Within HISS, tetragonal YRe2Ga2C (P4/mmm, no. 123) (on the lattice of YMn2Ga2C) (remark: without LO-TO splitting) is found to have a top optical phonon of 596 cm⁻¹.
rhombohedral Ti2PdAl3 (R-3m, no. 166) was studied in HSE06 (remark: without LO-TO splitting), where its top optical phonon equals 512 cm⁻¹.
Within rVV10, rhombohedral BiAsSe3 (R3m, no. 160) (at 3 GPa) (remark: without LO-TO splitting) is found to have a top optical phonon of 208 cm⁻¹.
Ni5Ag (P4/mmm) (on the lattice of Ni5Cu) was studied in r²SCAN (remark: without LO-TO splitting), where its top optical phonon equals 337 cm⁻¹.
alpha-quartz GeO2 (P3121) was studied in r²SCAN (remark: without LO-TO splitting), where its top optical phonon equals 944 cm⁻¹. In experiments on GeO2 (P3121), the highest zone-centre phonon is 960 cm⁻¹ (Raman).
Within PBEsol, orthorhombic SnGe8Si3 (Pmm2, no. 25) (remark: without LO-TO splitting) is found to have a top optical phonon of 450 cm⁻¹.
Within HISS, stannite Cu2ZnGeS4 (I-42m, no. 121) (+2.4% uniaxial strain along [001]) (remark: without LO-TO splitting) is found to have a top optical phonon of 406 cm⁻¹.
Within r²SCAN, β-Al2TiO5 (-0.75% biaxial strain in the (100) plane) (remark: without LO-TO splitting) is found to have a top optical phonon of 909 cm⁻¹.
Within r²SCAN, monoclinic Ca2FeCo3Si2P2 (C2, no. 5) (+1.2% biaxial strain in the (001) plane) (remark: without LO-TO splitting) is found to have a top optical phonon of 406 cm⁻¹.
tetragonal Ga2SbSe4 (I4/m, no. 87) (on the lattice of Ga2SbS4) was studied in r²SCAN (remark: without LO-TO splitting), where its top optical phonon equals 298 cm⁻¹.
rhombohedral HfTiWC2 (R3m, no. 160) was studied in SevenNet-0 (machine-learned potential) (remark: without LO-TO splitting), where its top optical phonon equals 572 cm⁻¹.
rhombohedral Ga2B2P3Sb (R3m, no. 160) (on the lattice of Al2B2P3Sb) was studied in PBEsol (remark: without LO-TO splitting), where its top optical phonon equals 731 cm⁻¹.
Within PBEsol, rhombohedral CdB2PbO6 (R-3, no. 148) (remark: without LO-TO splitting) is found to have a top optical phonon of 1205 cm⁻¹.
orthorhombic Sc3GeSe2 (Immm, no. 71) (-3% uniaxial strain along [100]) was studied in HSE06 (remark: without LO-TO splitting), where its top optical phonon equals 275 cm⁻¹.
Within PBEsol, hexagonal Al5C3N (P6_3mc, no. 186) (+3% biaxial strain in the (10-10) plane, other dimensions held) (remark: without LO-TO splitting) is found to have a top optical phonon of 793 cm⁻¹. Experiment gives unstrained Al5C3N (P63mc) a highest zone-centre phonon of 855 cm⁻¹ (powder, Raman backscattering).
triclinic Ga6AsP3Sb2 (P1, no. 1) was studied in PBEsol (remark: without LO-TO splitting), where its top optical phonon equals 359 cm⁻¹.
Within PET-OMat-S (machine-learned potential), B20 RuGe (P213) (-1% uniaxial strain along [001]) (remark: without LO-TO splitting) is found to have a top optical phonon of 288 cm⁻¹.
Cd5HgSe4Te2 (P3m1) was studied in SevenNet-0 (machine-learned potential) (remark: without LO-TO splitting), where its top optical phonon equals 172 cm⁻¹.
rhombohedral Mg3ZnSTe3 (R3m, no. 160) was studied in PBEsol (remark: without LO-TO splitting), where its top optical phonon equals 297 cm⁻¹.
Within r2SCAN+D3(BJ), monoclinic AlSeI (C2/m, no. 12) (remark: without LO-TO splitting) is found to have a top optical phonon of 435 cm⁻¹.
cubic ZrIrCoAl (F-43m, no. 216) (+1.2% biaxial strain in the (001) plane) was studied in r²SCAN (remark: without LO-TO splitting), where its top optical phonon equals 292 cm⁻¹.
Within HSE06, monoclinic ZnGe2O5 (C2/c, no. 15) (remark: without LO-TO splitting) is found to have a top optical phonon of 902 cm⁻¹.
Within SevenNet-0 (machine-learned potential), trigonal MnPt3Ga2 (P-3m1, no. 164) (remark: not the ground state; without LO-TO splitting) is found to have a top optical phonon of 181 cm⁻¹.
Within HSE06, monoclinic Mg2ZnC3N6 (C2/m, no. 12) (at 16 GPa) (remark: without LO-TO splitting) is found to have a top optical phonon of 2228 cm⁻¹.
monoclinic AlTaO4 (P2/c, no. 13) was studied in PBEsol (remark: without LO-TO splitting), where its top optical phonon equals 842 cm⁻¹.
rhombohedral Be3CdZn3Se7 (R3m, no. 160) was studied in r²SCAN (remark: without LO-TO splitting), where its top optical phonon equals 552 cm⁻¹.
Within PBEsol, cubic MnRhPtSn (F-43m, no. 216) (remark: without LO-TO splitting) is found to have a top optical phonon of 194 cm⁻¹.
Within PET-MAD-S 1.6 (machine-learned potential), rhombohedral Ge4SSeTe2 (R-3m, no. 166) (remark: without LO-TO splitting) is found to have a top optical phonon of 232 cm⁻¹.
Within r²SCAN, monoclinic Mg3Zn2S5 (C2/m, no. 12) (remark: without LO-TO splitting) is found to have a top optical phonon of 320 cm⁻¹.
Within PBEsol, monoclinic Ca3CoC4 (C2/m, no. 12) (+1% biaxial strain in the (100) plane) (remark: doubtful: the cell may not be fully relaxed; without LO-TO splitting) is found to have a top optical phonon of 1620 cm⁻¹.
Within LDA, cubic IrPt (Pm-3m, no. 221) (remark: without LO-TO splitting) is found to have a top optical phonon of 142 cm⁻¹.
Within PET-MAD-S 1.6 (machine-learned potential), rhombohedral Pb2CdSn2S5 (R-3m, no. 166) (+1.5% biaxial strain in the (0001) plane, other dimensions held) (remark: without LO-TO splitting) is found to have a top optical phonon of 243 cm⁻¹.